| crystal | symmetry | case | method | remark | result | measured |
|---|---|---|---|---|---|---|
| tantalum(V) oxide (Ta₂O₅) | No. 55 | - | r²SCAN | - | lattice constant c 3.569 Å | - |
| ordered Cd₀.₅Zn₀.₅S₀.₅Se₀.₅ | No. 156 | substitutional In impurity at the Cd site (In_{Cd}) (site 1 of 3), 1 in 9 | DFT-LDA | doubtful | lattice constant c 19.82 Å | - |
| Fe₅Co₄Ni | No. 123 | substitutional Cu impurity at the Fe site (Cu_{Fe}) (next to 8 Co), 20% Cu | GGA-PBEsol | doubtful | lattice constant c 13.65 Å | - |
| K₄CuAlF₈ | No. 12 | substitutional O impurity at the F site (O_{F}) (site 5 of 5), 12.5% O | GGA-PBEsol | doubtful | lattice constant c 8.380 Å | - |
| ReSTe | No. 119 | substitutional In impurity at the Re site (In_{Re}), 1 in 8 | GGA-PBE | - | lattice constant c 10.47 Å; mean distance from the doped site to its 3 nearest neighbours 2.651 Å; change in volume per atom 6.941 % | - |
| r-BN | R3m | - | r2SCAN+rVV10 | doubtful | lattice constant c 9.759 Å | a = 2.504, c = 10.01 Å (r-BN) |
| BaZrO3 | P4/mmm | Cl substituting for O (site 1 of 2), under +1.5% of biaxial strain in the (001) plane, 16.7% Cl | GGA-PBE | doubtful | lattice constant c 4.353 Å; change in volume per atom 3.578 % | - |
| Pb2ZrTiO6 | Pmm2 | - | GGA-PBE | doubtful | lattice constant c 4.451 Å | - |
| LiNbF6 | R-3 | - | GGA-PBEsol | - | lattice constant c 13.56 Å | a = 5.318, c = 13.586 Å (299 K, synchrotron powder XRD) |
| ordered Al₀.₆₂₅In₀.₁₂₅Ga₀.₂₅Te₀.₃₇₅Se₀.₆₂₅ | No. 6 | - | r2SCAN+D3(BJ) | doubtful | lattice constant c 16.78 Å | - |
| CaPdF₆ | No. 148 | substitutional La impurity at the Ca site (La_{Ca}), 1 in 4 | GGA-PBEsol | - | lattice constant c 14.79 Å; mean distance from the doped site to its 6 nearest neighbours 2.318 Å | - |
| BaZn₂ | No. 74 | substitutional La impurity at the Ba site (La_{Ba}), 1 in 8 | GGA-PBE | doubtful | lattice constant c 7.736 Å | - |
| K2NaCl3 | P-3m1 | Ba substituting for K, 1 in 8 | GGA-PBEsol | doubtful | lattice constant c 10.62 Å | - |
| infinite-layer SrFeO₂ | - | substitutional P impurity at the O site (P_{O}), 12.5% P | GGA-PBE | - | lattice constant c 3.663 Å; mean distance from the doped site to its 2 nearest neighbours 2.154 Å; change in volume per atom 10.01 % | - |
| YSi2NbO8 | I-4 | In substituting for Si (site 2 of 2), 1 in 4 | GGA-PBE | - | lattice constant c 10.57 Å; mean distance from the doped site to its 4 nearest neighbours 2.100 Å; change in volume per atom 8.060 % | - |
| ordered Si₀.₇₅Ge₀.₂₅O₂ | No. 5 | - | GGA-PBE | doubtful | lattice constant c 7.105 Å; mean distance from Ge to its 4 nearest neighbours 1.754 Å | - |
| BaSr₂P₂O₈ | No. 166 | substitutional Y impurity at the Sr site (Y_{Sr}), 1 in 4 | GGA-PBE | - | lattice constant c 20.46 Å; mean distance from the doped site to its 10 nearest neighbours 2.769 Å; change in volume per atom 1.088 % | - |
| PdSeS | No. 29 | - | GGA-PBEsol | doubtful | lattice constant c 7.441 Å | - |
| NbPt₂Se₆ | No. 164 | - | rev-vdW-DF2 | doubtful | lattice constant c 16.60 Å | - |
| Sn₃Se₂Te | No. 164 | substitutional Cl impurity at the Te site (Cl_{Te}), 1 in 4 | GGA-PBEsol | doubtful | lattice constant c 10.57 Å | - |
| gallium orthoniobate (GaNbO₄) | No. 26 | - | GGA-PBEsol | doubtful | lattice constant c 5.650 Å | - |
| argentous oxide (Ag₂O) | No. 134 | under -0.8% of biaxial strain in the (001) plane | GGA-PBEsol | doubtful | lattice constant c 4.778 Å | - |
| aurous bromide (AuBr) | No. 138 | - | r2SCAN+D3(BJ) | doubtful | lattice constant c 12.49 Å; mean distance to the nearest neighbour 2.473 Å | a = 4.296, c = 12.146 Å (diffraction) |
| Hf₂Sn₂PtSe₁₀ | No. 156 | substitutional Cl impurity at the Se site (Cl_{Se}) (site 3 of 10), 10% Cl | rev-vdW-DF2 | doubtful | lattice constant c 29.92 Å | - |